Within CAM-B3LYP, orthorhombic Ba₃Tb₂P₄S₁₆ (space group Pbcn) (r2SCAN-optimized structure) (remark: 4f levels left out) is found to have a calculated band gap E_g of 6.31 eV.
Within DFT (LDA), trigonal Rb₃Sb₂Br₉ (space group P-3m1) is found to have a calculated band gap E_g of 1.53 eV. In the lab, it shows an optical gap of 2.48 eV (at an unstated temperature).
Within revTPSS, geikielite (MgTiO₃) (space group R-3) is found to have a calculated band gap E_g of 3.72 eV. In experiments on it, the band gap is 3.7 eV (geikielite).
OsSe2 (space group Pa-3) was studied in SCAN, where its calculated band gap E_g equals 0.11 eV.
olivine-type Tm₂ZnS₄ (r2SCAN-optimized structure) was studied in HISS (remark: 4f levels left out), where its calculated band gap E_g equals 3.83 eV. In the lab, it shows a band gap of 3.6 eV (olivine type).
Within G0W0@r2SCAN, Cu2CoSnS4 (space group I-42m) (on the r2SCAN structure) is found to have a calculated band gap E_g of 0.99 eV.
Within HSE06+D3, orthorhombic KCN (space group Pmmn) is found to have a calculated band gap E_g of 6.83 eV.
Within BEEF-vdW, rock-salt SrTe is found to have a calculated band gap E_g of 1.98 eV. Experimentally, it has a smallest direct gap of 3.6 eV (optical spectroscopy).
Within PBE0, EuCdGeS4 (space group Ama2) is found to have a calculated band gap E_g of 3.02 eV. In the lab, EuCdGeS4 (Ama2) shows a band gap of 2.5 eV (orthorhombic).
antifluorite Rb2O (space group Fm-3m) was studied in B3LYP, where its calculated band gap E_g equals 2.84 eV.
Within evGW0, orthorhombic CsNbB₂O₆ (space group Pmn2₁) (r2SCAN-optimized structure) is found to have a calculated band gap E_g of 6.19 eV.
Within HSE06, corrected for spin-orbit coupling, demicheleite-(Br) (BiSBr) is found to have a calculated band gap E_g of 1.89 eV. In experiments on it, the band gap is 1.88 eV (SbSI type).
Within HISS, NaYbP2S6 (space group P-1) (on the r2SCAN structure) is found to have a calculated band gap E_g of 2.00 eV.
triclinic BaPd(IO₃)₄ (space group P1) (r2SCAN-optimized structure) was studied in DFT-HSE06, where its calculated band gap E_g equals 3.86 eV. As measured, BaPd(IO3)4 (P1) has a band gap of 1.97 eV (UV-vis diffuse reflectance).
orthorhombic LaGaO₃ (r2SCAN-optimized structure) was studied in G0W0@r2SCAN, where its calculated band gap E_g equals 5.86 eV. Experiment gives it a band gap of 4.4 eV.
Within DFT-HSE06, K2NiF4-type Ba₂ZrS₄ is found to have a calculated band gap E_g of 1.37 eV.
Within DFT-HSE06, rock-salt NaBr (space group Fm-3m) is found to have a calculated band gap E_g of 5.30 eV. In the lab, it shows a band gap of 7.5 eV (NaCl structure, approximate value).
Within mBJ, rock-salt VO (space group Fm-3m) (on the r2SCAN+U structure) is found to have a calculated band gap E_g of 2.56 eV.
orthorhombic Na₂ZnSn₂S₆ (space group Fdd2) was studied in r2SCAN0, where its calculated band gap E_g equals 3.86 eV. In the lab, it shows a band gap of 2.71 eV (orthorhombic).
Within DFT-HSE06, monoclinic K₃CdB₅O₁₀ (space group P2₁/c) (r2SCAN-optimized structure) (remark: it relaxed far from the starting structure) is found to have a calculated band gap E_g of 5.67 eV.
spherocobaltite (CoCO₃) was studied in r2SCAN0, where its calculated band gap E_g equals 5.90 eV.
rhombohedral KBiSe₂ (space group R-3m) was studied in r2SCAN+rVV10, where its calculated band gap E_g equals 1.47 eV. In the lab, it shows a band gap of 1.09 eV (powder, diffuse reflectance).
Within G0W0@r2SCAN with spin-orbit coupling, pyrophanite (MnTiO₃) (space group R-3) (at the r2SCAN+U geometry) is found to have a calculated band gap E_g of 3.31 eV.
orthorhombic InVO₄ (space group Cmcm) (r2SCAN-optimized structure) was studied in CAM-B3LYP, where its calculated band gap E_g equals 7.85 eV.